First-principles data

When RhNiCuZn(110) surface in F-43m (6.1 Å thick layer) is calculated with vdW-DF-cx (remark: doubtful), the E<sub>vac</sub> − E<sub>F</sub> is 4.88 eV.
We ran vdW-DF3-opt1 on Mg<sub>2</sub>InBi(100) surface in Pmmn (8.0 Å thick layer) (remark: doubtful: the k-mesh, or the interpolation on it, may be too coarse) and found that its E<sub>vac</sub> − E<sub>F</sub> is 3.79 eV.
We ran DFT-r2SCAN on Pd<sub>7</sub>Cu<sub>4</sub>Ga(10-10) surface in P-3m1 (7.3 Å thick layer) and found that its E<sub>vac</sub> − E<sub>F</sub> is 4.94 eV.
When a (100) thin film of HfWTi<sub>2</sub>O<sub>8</sub> (approximately 10 Å in thickness, {100}-oriented in the parent tetragonal frame, selenium in place of the outermost oxygen) is calculated with DFT-PBEsol, the E<sub>vac</sub> − E<sub>F</sub> is 5.25 eV.
When BaSrPdAg(110) surface in F-43m (10.8 Å thick layer) is calculated with MS1, the E<sub>vac</sub> − E<sub>F</sub> is 2.06 eV.
We ran DFT-r2SCAN on a (001) thin film of LaIrGe<sub>2</sub> (thickness: approx. 9 Å) and found that its E<sub>vac</sub> − E<sub>F</sub> is 4.05 eV.
We ran HISS on Sc<sub>3</sub>Mo<sub>4</sub>(100) surface in I4/mmm (7.9 Å thick layer) and found that its E<sub>vac</sub> − E<sub>F</sub> is 3.31 eV.
We ran r²SCAN+D3(BJ)-ATM on ScPdIn<sub>2</sub>(001) surface in Cmcm (10.9 Å thick layer) (remark: doubtful: the differences between the cells may be largely numerical noise or rounding) and found that its E<sub>vac</sub> − E<sub>F</sub> is 4.03 eV.
When Cu<sub>4</sub>Zn<sub>5</sub>(100) surface in I4/mmm (7.9 Å thick layer) is calculated with DFT-PBEsol, the E<sub>vac</sub> − E<sub>F</sub> is 4.21 eV.
When NbVMo<sub>2</sub>(110) surface in Fm-3m (6.6 Å thick layer) is calculated with DFT-HSE06, the E<sub>vac</sub> − E<sub>F</sub> is 4.75 eV.
We ran AM05 on the (110) surface of Al in I4/mmm (22.0 Å film) and found that its E<sub>vac</sub> − E<sub>F</sub> is 4.07 eV. Experiment gives Al (fcc, Fm-3m) a work function of 4.06 eV ((110) face).
When the (110) surface of ZrPdAg in I4mm (12.3 Å film) is calculated with DFT (LDA), the E<sub>vac</sub> − E<sub>F</sub> is 4.54 eV.
We ran DFT-HSE06 on the (001) surface of PtNiZn3 in C2/c (6.4 Å film) and found that its E<sub>vac</sub> − E<sub>F</sub> is 4.72 eV.
When ordered Ta<sub>0.5</sub>Nb<sub>0.5</sub>C(100) surface in P4/nmm (9.4 Å thick layer) is calculated with DFT-HSE06, the E<sub>vac</sub> − E<sub>F</sub> is 3.90 eV.
We ran DFT-r2SCAN on Mg<sub>5</sub>Zn(110) surface in P4/mmm (6.7 Å thick layer) and found that its E<sub>vac</sub> − E<sub>F</sub> is 3.65 eV.
We ran DFT (LDA) on CaY<sub>2</sub>Ag<sub>6</sub>(10-10) surface in P6/mmm (7.0 Å thick layer) and found that its E<sub>vac</sub> − E<sub>F</sub> is 3.83 eV.
When the (110) surface of TiNi3Zn2 in P4/mmm (7.7 Å film) is calculated with GAM, the E<sub>vac</sub> − E<sub>F</sub> is 4.09 eV.
We ran BEEF-vdW on CsCl-type DyAl(110) surface (5.0 Å thick layer) and found that its E<sub>vac</sub> − E<sub>F</sub> is 3.13 eV.
When MgGa<sub>2</sub>SiAs<sub>4</sub>(100) surface in I-42m (8.7 Å thick layer) is calculated with DFT-PBEsol, the E<sub>vac</sub> − E<sub>F</sub> is 4.12 eV.
When Hf<sub>5</sub>Zn(110) surface in P4/mmm (8.9 Å thick layer) is calculated with DFT-PBEsol, the E<sub>vac</sub> − E<sub>F</sub> is 4.14 eV.
We ran DFT-PBEsol on Ir<sub>2</sub>CoAl(11-20) surface in P3m1 (4.1 Å thick layer) and found that its E<sub>vac</sub> − E<sub>F</sub> is 4.59 eV.
We ran DFT-r2SCAN on the (101) surface of Sr4Mg3 in I4/mmm (8.1 Å film) and found that its E<sub>vac</sub> − E<sub>F</sub> is 2.56 eV.
When NiAs-type niobium monosulfide(10-10) surface in P6<sub>3</sub>/mmc (16.9 Å thick layer) is calculated with DFT-r2SCAN, the E<sub>vac</sub> − E<sub>F</sub> is 4.06 eV.
When V<sub>8</sub>Au(100) surface in I4/mmm (17.7 Å thick layer) is calculated with DFT-r2SCAN (remark: doubtful: a missing or small moment may come from starting with too little spin, or none), the E<sub>vac</sub> − E<sub>F</sub> is 3.92 eV.